Simulation summary

According to PET-OMat-S (machine-learned potential), In<sub>2</sub>Ga<sub>2</sub>NAs<sub>3</sub> [R3m, rhombohedral] has an atomic volume of 24 Å³/atom.
At the PBEsol level, In<sub>3</sub>Y<sub>2</sub>SbTe<sub>6</sub> [Cm, monoclinic] shows a Voigt–Reuss–Hill shear modulus of 16.58 GPa, a modulus of elasticity (Hill average) of 42.45 GPa, a highest Γ-point phonon frequency of the simulation cell of 171.0 1/cm, an energy of mixing ΔE<sub>mix</sub> (reference states: InYTe<sub>2</sub> and InSbTe<sub>2</sub>, both in space group R3m) of 9.818 meV atom⁻¹, a VRH Poisson's ratio of 0.281 and a longitudinal wave speed c<sub>L</sub> in a polycrystal of 3.004 km s⁻¹.
At the HSE06 level, SrBiAsO<sub>6</sub> [P312, trigonal] (+1.2% biaxial strain in the (0001) plane) shows an atomic volume of 14 Å³/atom.
According to r2SCAN+SOC, Hf6TaNbAl4 [C2/m] has an electronic DOS in a window of about ±0.4 eV centered on the Fermi energy of 0.749 states/eV per atom.
According to PBEsol, titanium arsenide [P6<sub>3</sub>/mmc, hexagonal] (at 7.5 GPa) has an intrinsic resistivity at 300 K of 27 μΩ·cm.
According to HSE06, Cu<sub>3</sub>Ni<sub>2</sub> [C2/m, monoclinic] (on the lattice of Mo3Ni2) has a calculated band-gap energy of 0.0 eV.
In experiments on NiSi2 (Fm-3m), the volume is 13.17 Å³/atom (diffraction). At the GAM level, CaF2-type nickel disilicide shows an atomic volume of 13 Å³/atom.
According to PBEsol, Mg<sub>2</sub>SeTe [I-42d, tetragonal] has a Voigt–Reuss–Hill shear modulus of 13.21 GPa, a modulus of elasticity (Hill average) of 35.86 GPa, a second-order elastic constant C<sub>11</sub> of 52.05 GPa, a second-order elastic constant C<sub>12</sub> of 36.83 GPa and a second-order elastic constant C<sub>13</sub> of 36.87 GPa.
According to mBJ, In<sub>3</sub>AlSb<sub>3</sub>As [Cm, monoclinic] has a calculated E<sub>g</sub> (direct) of 0.681 eV.
In experiments on unstrained BaBiO3 (monoclinic distorted perovskite, C2/m), the highest zone-centre phonon is 570 cm⁻¹ (Raman scattering). According to r2SCAN, rhombohedral BaBiO3 [R-3] (+0.75% biaxial strain in the (11-20) plane) (remark: doubtful: the cells may differ in a second way, such as a distortion that only some of them made, so their differences needn't come from the stated change; without LO-TO splitting) has a highest phonon wavenumber at q = 0 (without LO–TO splitting) of 513 1/cm.
According to r2SCAN+rVV10, Cu<sub>2</sub>Ni<sub>3</sub>Sn<sub>2</sub> [R-3m, rhombohedral] (on the lattice of Au2Ni3Sn2) has an electronic DOS in a window of about ±0.2 eV centered on the Fermi energy of 0.491 states/eV per atom.
According to BLYP, δ-molybdenum mononitride [P6<sub>3</sub>mc, hexagonal] has an electronic DOS in a window of about ±0.4 eV centered on the Fermi energy of 0.404 states/eV per atom.
According to PBEsol, HgCd<sub>2</sub>S<sub>2</sub>Se [R3m, rhombohedral] has a lowest optical phonon frequency at Γ (imaginary shown as negative) of 25.30 1/cm.
According to r2SCAN, LaOsSi<sub>3</sub> [I4mm, tetragonal] (remark: without LO-TO splitting) has a highest phonon wavenumber at q = 0 (without LO–TO splitting) of 390 1/cm.
At the r2SCAN level, NbPt [Pmma, orthorhombic] (+1.6% uniaxial strain along [001]) shows an atomic volume of 16 Å³/atom.
According to PBEsol+DMFT, lithium niobite [P6<sub>3</sub>/mmc, hexagonal] has a largest long-lived d-shell local moment in the paramagnetic state of 0.029 μ_B and a largest instantaneous d-shell moment m<sub>inst</sub> of 1.510 μ_B.
According to r2SCAN, Sc2Co3Ir [R-3m] has a lowest optical phonon frequency at Γ (imaginary shown as negative) of 112.2 1/cm.
At the vdW-DF-cx level, In<sub>6</sub>S<sub>2</sub>Se<sub>2</sub>Te<sub>5</sub> [C2/m, monoclinic] shows an electronic DOS in a window of about ±0.4 eV centered on the Fermi energy of 0.262 states/eV per atom.
At the N12 level, Cs<sub>2</sub>MgZnAg<sub>2</sub>Se<sub>4</sub> [C222, orthorhombic] shows a longitudinal wave speed c<sub>L</sub> in a polycrystal of 2.399 km s⁻¹, a polycrystalline shear wave velocity of 1.284 km s⁻¹ and an elastic-constant Debye temperature T<sub>D</sub> of 138.0 K.
At the LDA level, TaNb<sub>5</sub> [Cmmm, orthorhombic] shows an electronic DOS in a window of about ±0.2 eV centered on the Fermi energy of 1.424 states/eV per atom.
At the r2SCAN0 level, In<sub>5</sub>P<sub>2</sub>As<sub>3</sub> [Cm, monoclinic] (at 3 GPa) shows an atomic volume of 26 Å³/atom.
According to optB88-vdW, Zr<sub>2</sub>AlC [R3m, rhombohedral] has a calculated band-gap energy of 0.0 eV.
Experiment gives unstrained MnTe (P63/mmc) a volume of 25.20 Å³/atom (diffraction). According to SevenNet-0+D3(BJ) (machine-learned potential), manganese telluride [Cmc2<sub>1</sub>, orthorhombic] (+2.4% biaxial strain in the (100) plane) has an atomic volume of 31 Å³/atom.
According to WC, Fe<sub>2</sub>CuAl<sub>3</sub> [P4/mmm, tetragonal] (-1.5% uniaxial strain along [110]) has a calculated band-gap energy of 0.0 eV.
According to DD-r2SCANH, BeMg<sub>4</sub>Se<sub>3</sub>Te<sub>2</sub> [Imm2, orthorhombic] has a calculated E<sub>g</sub> (direct) of 3.579 eV.
According to PBE0, In<sub>2</sub>Al<sub>2</sub>AsSb<sub>3</sub> [Pmm2, orthorhombic] has a calculated band-gap energy of 1.5 eV.
According to r2SCAN+SOC, TaAl<sub>2</sub> [P4/mmm, tetragonal] has an atomic volume of 21 Å³/atom.
At the PBEsol level, Ga3PNSb [Cm] shows an atomic volume of 19 Å³/atom.
According to N12-SX, Na<sub>4</sub>RaP<sub>2</sub> [R-3m, rhombohedral] has an atomic volume of 26 Å³/atom.
At the PET-OMat-S (machine-learned potential) level, Y<sub>6</sub>TeS<sub>12</sub> [R-3, rhombohedral] shows a second-order elastic constant C<sub>44</sub> of 12.90 GPa, a VRH Poisson's ratio of 0.420, a longitudinal wave speed c<sub>L</sub> in a polycrystal of 4.429 km s⁻¹, a polycrystalline shear wave velocity of 1.648 km s⁻¹ and an elastic-constant Debye temperature T<sub>D</sub> of 192.9 K.
According to rVV10, V<sub>3</sub>S<sub>2</sub> [I4/mmm, tetragonal] (at 3 GPa) (remark: without LO-TO splitting) has a highest phonon wavenumber at q = 0 (without LO–TO splitting) of 398 1/cm.
At the PBEsol+D3 level, Ca<sub>2</sub>Al<sub>3</sub>GaTe<sub>8</sub> [Pm, monoclinic] (remark: doubtful: it includes the strain energy of another functional's geometry) shows a formation enthalpy of -0.7 eV atom⁻¹.